DFT results

When Bi2FeAlO6 [R3] is calculated with vdW-DF-cx (remark: not the ground state), the highest spin moment of any atom is 3.939 Bohr magnetons.
We ran DFT-PBEsol on YLuO3 [P3m1] (+1.6% uniaxial strain along [0001]) and found that its average volume per atom is 12.8 Å³/atom.
When LiLaBi2 [P4/nmm] (uniaxially strained by +1.5% along [110]) is calculated with DFT-PBEsol, the σ (uniaxial, tension positive) is 0.880 GPa.
When ordered W0.75Mo0.25Ge0.25Si1.75 [Amm2] (ε_biax = +3% in the (010) plane, all other strains zero) is calculated with DFT-PBE, the density of states within about 0.4 eV of the Fermi energy is 0.200 states/eV per atom, the total energy per atom referenced to zero strain is 37.92 meV per atom and the average in-plane stress (σxx + σyy)/2 (tensile > 0) is 13.54 GPa.
When AgInOS [P3m1] is calculated with PET-OMat-S (machine-learned potential), the average volume per atom is 20.2 Å³/atom.
Measurements on Zr3GeO8 (I-42m) find a volume of 10.91 Å³/atom (diffraction). When Zr3GeO8 [Cmmm] is calculated with DFT-PBEsol, the average volume per atom is 11.9 Å³/atom.
We ran DFT (LDA) on Zr3Nb3C4 [P3m1] and found that its density of states within about 0.2 eV of the Fermi energy is 0.555 states/eV per atom.
When Ni3Cu3Sn2 [R-3m] (P = 8 GPa) is calculated with MACE-MPA-0 (machine-learned potential), the average volume per atom is 12.9 Å³/atom.
We ran DFT-PBE on Mg4HfSiO8 [C2/m] (uniaxially strained by -1% along [010]) and found that its maximum first-shell O–neighbour separation r_max is 2.139 Å and its average strain perpendicular to the loading direction is 0.282 %.
We ran DFT-PBEsol on La2RuAlO6 [P4/mmm] and found that its unit-cell parameter a is 3.853 Å, its unit cell dimension c is 7.693 Å, its crystal density is 7.297 g/cm3, its mean nearest-neighbour (NN) spacing is 2.057 Å, its minimum first-shell coordination distance d_min of Al is 1.842 Å and its maximum first-shell Al–neighbour separation r_max is 1.926 Å.
We ran PBE+D3 on Mg2AuCu3 [R-3m] (biaxially strained by -0.75% in the (0001) plane) and found that its density of states within about 0.2 eV of the Fermi energy is 0.424 states/eV per atom.
We ran DFT-r2SCAN on shandite-type Ni3Sn2S2 [R-3m] and found that its formation energy from the elements is -0.40 eV/atom.